r²SCAN gives As3BiGa4 (P-43m, #215) a mean atomic volume of 24.9 A^3/atom. HSE06+D3(BJ) gives Se6SnTaTi (P3m1, #156) (biaxial ε∥ = -2%, (10-10) plane) a mean atomic volume of 21.0 A^3/atom. In experiments on Cl (Cmce) at ambient pressure, the volume is 29.12 Å³/atom (160 K, diffraction). r²SCAN+D3(BJ) predicts that Cl (P2_1/c, #14) (under 4.5 GPa) has a mean atomic volume of 21.6 A^3/atom. LDA gives CdHgSeTe (R3m, #160) a mean atomic volume of 30.8 A^3/atom. r²SCANh gives AlO4V (F-43m, #216) a mean atomic volume of 20.8 A^3/atom. LDA gives Br4Pd (I4_1md, #109) a mean atomic volume of 24.4 A^3/atom. When unstrained Pt3V (Pm-3m) is measured, the volume is 14.59 Å³/atom (diffraction). LAK gives L12 Pt3V (-1% uniaxial strain parallel to [111]) a mean atomic volume of 15.3 A^3/atom. EAM (force field) gives CsCl-type AlCo (biaxial ε∥ = +3%, (111) plane) a mean atomic volume of 13.6 A^3/atom. HSE06 gives Ba2IrO4 (I4/mmm) (-1.5% uniaxial strain along [110]) a mean atomic volume of 15.0 A^3/atom. r²SCAN+rVV10 gives Ca2MnO3 (Immm, #71) a mean atomic volume of 12.6 A^3/atom. LDA predicts that GaIn3S3Te (Pm, #6) (biaxial ε∥ = +0.5%, (001) plane) (remark: doubtful: it relaxed to a cell whose proportions differ from the given one's by over 8%) has a mean atomic volume of 23.7 A^3/atom. PBEsol predicts that AlCoIrZr (F-43m, #216) (biaxial ε∥ = +1.2%, (001) plane) has a mean atomic volume of 14.9 A^3/atom. HSE06 predicts that BaBiO6Pt (P312, #149) (+0.5% uniaxial strain parallel to [11-20]) (remark: doubtful: the cells may differ in a second way, such as a distortion that only some of them made, so their differences needn't come from the stated change) has a mean atomic volume of 16.3 A^3/atom. PBEsol predicts that AsAuCa (P6_3mc, #186) has a mean atomic volume of 21.7 A^3/atom. r²SCAN predicts that Ca2H6Mg (P-3m1, #164) has a mean atomic volume of 10.3 A^3/atom. optB88-vdW gives HfSiZr (Ima2, #46) a mean atomic volume of 19.2 A^3/atom.